Simulation summary

Task: estimate the HLE17 result for Pt3PdCo4 (P4mm).
Answer: density of states within about 0.2 eV of the Fermi energy 0.746 states/eV per atom, near-EF spin polarization -64.57 % and highest spin magnetic moment among all atomic sites 2.048 μB

Q: What does LDA give for orthorhombic HfVCr2N2 (Amm2, no. 38) (constrained to the HfVMo2N2 lattice)?
A: The density of states within about 0.2 eV of the Fermi energy is 0.886 states/eV per atom, the near-EF spin polarization is 1.72 % and the highest spin magnetic moment among all atomic sites is 1.548 μB.

Q: What does LDA (VWN) give for hexagonal palladium(II) selenide (P63mc, no. 186)?
A: The density of states within about 0.2 eV of the Fermi energy is 0.857 states/eV per atom and the ⟨vF⟩ is 4.619 10⁵ m/s.

Q: What does GGA-PBEsol give for PuSb (Fm-3m) (+2.25% biaxial strain in the (001) plane)?
A: The density of states within about 0.2 eV of the Fermi energy is 4.356 states/eV per atom, the ⟨vF⟩ is 0.652 10⁵ m/s, the near-EF spin polarization is 97.62 %, the highest spin magnetic moment among all atomic sites is 5.031 μB, the elastic strain energy is 15.92 meV per atom and the avg. in-plane stress (+ = tension) is 3.655 GPa.
Measurements on unstrained PuSb (Fm-3m) find an ordered moment of 0.75 μB (single crystal, for Pu, neutron diffraction).

Task: estimate the HSE06 result for trigonal VNb3C2N2 (P3m1, no. 156).
Answer: density of states within about 0.2 eV of the Fermi energy 0.438 states/eV per atom, modulus of rigidity (Hill average) 171.3 GPa, modulus of elasticity (Hill average) 435.4 GPa, C11 557.3 GPa, C12 212.2 GPa and C13 121.8 GPa

Q: What does vdW-DF-cx give for Ca2Ir3Si (R-3m)?
A: The density of states within about 0.2 eV of the Fermi energy is 0.626 states/eV per atom.

Q: What does LDA give for cubic MnAgCuAl (F-43m, no. 216) (+2% (001) biaxial strain, out-of-plane dimension fixed)?
A: The density of states within about 0.2 eV of the Fermi energy is 0.357 states/eV per atom, the ⟨vF⟩ is 7.425 10⁵ m/s, the near-EF spin polarization is -7.70 %, the highest spin magnetic moment among all atomic sites is 3.399 μB, the MCA energy (positive for easy-axis anisotropy) is 0.003 meV per atom and the magnetocrystalline anisotropy energy per unit volume (positive values favor an easy axis) is 0.031 MJ/m³.

Task: estimate the LDA result for tetragonal RuRhCo2Al4 (I4/mmm, no. 139) ((001) plane strained biaxially by +0.75%).
Answer: density of states within about 0.2 eV of the Fermi energy 0.297 states/eV per atom